Calculated properties

With LDA, we obtain for antifluorite Li₂Se in Fm3̄m a cell volume per atom of 16.7 Å³/atom. Experiment gives it a volume of 18.05 Å³/atom (diffraction). Calculations on orthorhombic NiSi in Pnma with RPBE yield a cell volume per atom of 12.5 Å³/atom. Measurements on NiSi (Pnma) find a volume of 12.10 Å³/atom (diffraction). With revTPSS, we obtain for MgCu₂SiS₄ in Pmn2₁ a cell volume per atom of 18.7 Å³/atom. In the lab, MgCu2SiS4 (Pmn21) shows a volume of 18.83 Å³/atom (293 K, diffraction). With LDA, we obtain for cubic pyrochlore Re₂Cd₂O₇ a cell volume per atom of 11.8 Å³/atom. In the lab, it shows a volume of 12.13 Å³/atom (diffraction). Calculations on GaTlTe₂ in I4/mcm with r²SCAN+D3 yield a cell volume per atom of 30.8 Å³/atom. Measurements on GaTlTe2 (I4/mcm) find a volume of 30.48 Å³/atom (diffraction). With revPBE+D3, we obtain for Ca2InNbO6 in P21/c a cell volume per atom of 12.6 Å³/atom. Experiment gives Ca2InNbO6 (P21/c) a volume of 12.52 Å³/atom (diffraction). With optB86b-vdW, we obtain for cubic In₂O₃ a cell volume per atom of 13.3 Å³/atom. In experiments on it, the volume is 12.94 Å³/atom (diffraction). Calculations on orthorhombic PdGe with LAK yield a cell volume per atom of 17.1 Å³/atom. Experiment gives it a volume of 15.75 Å³/atom (diffraction). Calculations on tetragonal U₃Si with r²SCAN+D4 yield a cell volume per atom of 18.9 Å³/atom. Measurements on U3Si (I4/mcm) find a volume of 19.77 Å³/atom (diffraction). With revPBE+D3, we obtain for Bi₂Ge₃O₉ in P6₃/m a cell volume per atom of 15.2 Å³/atom. In the lab, Bi2Ge3O9 (P63/m) shows a volume of 14.86 Å³/atom (diffraction). With r2SCAN, we obtain for FeB-type TiB a cell volume per atom of 10.7 Å³/atom. Measurements on TiB (Pnma) find a volume of 10.67 Å³/atom (diffraction). With MS2, we obtain for alpha-LiBO₂ a cell volume per atom of 9.2 Å³/atom. As measured, it has a volume of 9.26 Å³/atom (diffraction).